formula, space group, system, observed, method, remark, result
MoCu3, Pmm2, -, -, HISS, -, DOS within ~0.2 eV of EF 0.419 states/eV per atom; average Fermi velocity 4.141 10⁵ m/s
Ba2CuAl, R3m, -, -, HSE, -, DOS within ~0.2 eV of EF 0.587 states/eV per atom; average Fermi velocity 3.084 10⁵ m/s
2H-NbSe2, -, "[1-100], [0001] shear strain component = +1.5%", -, rVV10, -, DOS within ~0.2 eV of EF 1.012 states/eV per atom; E_strained − E_unstrained 0.085 meV/atom; shear stress τ 0.074 GPa
LaPdP, P63/mmc, -, -, r²SCAN, -, DOS within ~0.2 eV of EF 0.238 states/eV per atom
Co2B, C2/m, -, "Co2B (tetragonal CuAl2-type, I4/mcm): ordered moment = 0.8 μB (for Co)", GGA-PBEsol, -, DOS within ~0.2 eV of EF 1.091 states/eV per atom; spin polarisation of the electronic states near the Fermi level -55.16 %; Voigt–Reuss–Hill shear modulus 97.98 GPa; Young's modulus (Voigt–Reuss–Hill average) 262.6 GPa; max. atomic spin moment ms 1.034 Bohr magnetons; polycrystalline Poisson's ratio ν (Hill average) 0.340
NiV, Pm-3m, at the lattice parameters of MoV, -, r2SCAN+rVV10, -, DOS within ~0.2 eV of EF 1.086 states/eV per atom; average Fermi velocity 2.481 10⁵ m/s; spin polarisation of the electronic states near the Fermi level 21.32 %; max. atomic spin moment ms 1.848 Bohr magnetons
ordered Mg0.75Zn0.25Te, R-3m, -, -, GGA-PBEsol, -, DOS within ~0.2 eV of EF 0.205 states/eV per atom
La2PdAgGe2, P-6m2, -, -, HISS, -, DOS within ~0.2 eV of EF 0.316 states/eV per atom
Ag2Au, I4/mmm, (001) in-plane biaxial strain of +2%, -, GGA-PBEsol, -, DOS within ~0.2 eV of EF 0.274 states/eV per atom; average Fermi velocity 11.87 10⁵ m/s; E_strained − E_unstrained 2.749 meV/atom; mean in-plane normal stress in the tension-positive convention 1.316 GPa
Ta2NiIrPt2Zn2, C222, (001) in-plane biaxial strain of +1.6%, -, GGA-PBEsol, -, DOS within ~0.2 eV of EF 0.618 states/eV per atom; E_strained − E_unstrained 9.852 meV/atom; mean in-plane normal stress in the tension-positive convention 6.708 GPa
Ru5Rh, P-62m, -, -, r2SCAN+SOC, -, DOS within ~0.2 eV of EF 0.800 states/eV per atom
PdNiGe, P4/nmm, -, -, r2SCAN-L, -, DOS within ~0.2 eV of EF 0.171 states/eV per atom
SrCuSn, P6_3/mmc, at the lattice parameters of SrCuGe, -, r²SCAN, -, DOS within ~0.2 eV of EF 0.594 states/eV per atom
Fe2GaC, C2/m, -, -, GGA-PBEsol, not the ground state; doubtful: it relaxed to a cell whose proportions differ from the given one's by over 8%, DOS within ~0.2 eV of EF 0.707 states/eV per atom; average Fermi velocity 1.699 10⁵ m/s; spin polarisation of the electronic states near the Fermi level -24.54 %; Voigt–Reuss–Hill shear modulus 58.32 GPa; Young's modulus (Voigt–Reuss–Hill average) 159.5 GPa; second-order elastic constant C11 274.3 GPa
Nb2Cr3Mo, R-3m, (0001) in-plane biaxial strain of -1%, -, HSE, -, DOS within ~0.2 eV of EF 0.556 states/eV per atom; E_strained − E_unstrained 2.952 meV/atom; mean in-plane normal stress in the tension-positive convention -3.596 GPa
CaMgYWO6, Cm, -, -, r2SCAN+D3(BJ), -, DOS within ~0.2 eV of EF 0.432 states/eV per atom
LaRh2Zn4, I4/mmm, -, -, r²SCAN, -, DOS within ~0.2 eV of EF 0.496 states/eV per atom
AlB2-type TaB2, -, -2% strain applied along the [11-20] axis, -, MS2, -, DOS within ~0.2 eV of EF 0.334 states/eV per atom; average Fermi velocity 8.856 10⁵ m/s
L12 TiPd3, Pm-3m, "ε_biax = +2% in the (001) plane, all other strains zero", -, revTPSS, -, DOS within ~0.2 eV of EF 0.591 states/eV per atom; average Fermi velocity 2.024 10⁵ m/s; E_strained − E_unstrained 14.27 meV/atom; mean in-plane normal stress in the tension-positive convention 8.354 GPa
BaCuSi2, R-3m, -, -, r²SCAN, -, DOS within ~0.2 eV of EF 0.327 states/eV per atom; orientationally averaged unscreened plasma frequency 3.926 eV; in-plane Drude plasma frequency 4.274 eV; Drude plasma frequency for light polarized along c 3.114 eV; directionally averaged resistivity–mean free path product 21.64 10⁻¹⁶ Ω m²; resistivity–mean free path product in the basal plane 19.19 10⁻¹⁶ Ω m²
DyIrSi3, I4mm, +1% uniaxial strain along [100], "unstrained DyIrSi3 (I4mm): ordered moment = 8.7 μB (for Dy, average moment, incommensurate modulated structure, 161Dy Mossbauer)", MVS, "doubtful: the cells may be in different spin or electronic states, so their differences needn't come from the stated change", DOS within ~0.2 eV of EF 0.719 states/eV per atom; spin polarisation of the electronic states near the Fermi level -69.35 %; max. atomic spin moment ms 4.845 Bohr magnetons
SbAlPAs, R3m, -, -, AM05, -, DOS within ~0.2 eV of EF 0.417 states/eV per atom
AuSn, P21/m, -, -, LDA (VWN), -, DOS within ~0.2 eV of EF 0.411 states/eV per atom; average Fermi velocity 10.10 10⁵ m/s
YPd2Ge2, I4/mmm, -, -, GGA-PBEsol, -, DOS within ~0.2 eV of EF 0.525 states/eV per atom
IrPdCuAl, F-43m, -, -, HSEsol, -, DOS within ~0.2 eV of EF 0.272 states/eV per atom; average Fermi velocity 7.384 10⁵ m/s
D1a WNi4, -, -2% strain applied along the [100] axis, -, optB88-vdW, -, DOS within ~0.2 eV of EF 0.924 states/eV per atom
ScZrSi2Sb2, P4mm, -, -, WC, -, DOS within ~0.2 eV of EF 0.460 states/eV per atom
GeSb2Se2Te2, R-3m, (10-10) in-plane biaxial strain of -1%, -, r²SCAN, -, DOS within ~0.2 eV of EF 0.110 states/eV per atom; E_strained − E_unstrained 1.562 meV/atom; mean in-plane normal stress in the tension-positive convention -0.882 GPa
L10 MnAl, -, (110) in-plane biaxial strain of -2.4%, "unstrained MnAl (τ, P4/mmm): ordered moment = 1.94 μB (for Mn)", r2SCAN+SOC, -, DOS within ~0.2 eV of EF 0.494 states/eV per atom; max. atomic spin moment ms 2.749 Bohr magnetons; largest absolute orbital contribution to an atom's magnetic moment 0.014 Bohr magnetons
Ti4GeC2P, P-6m2, -, -, HSE, "doubtful: the average over energy may be far from the value at the Fermi level itself, and can even change the other way", DOS within ~0.2 eV of EF 0.299 states/eV per atom
Pb3Ge2Si, P3m1, -, -, PBEsol+D3(BJ), -, DOS within ~0.2 eV of EF 0.129 states/eV per atom
Cr6O, P-31m, -, -, GGA-PBEsol, -, DOS within ~0.2 eV of EF 1.068 states/eV per atom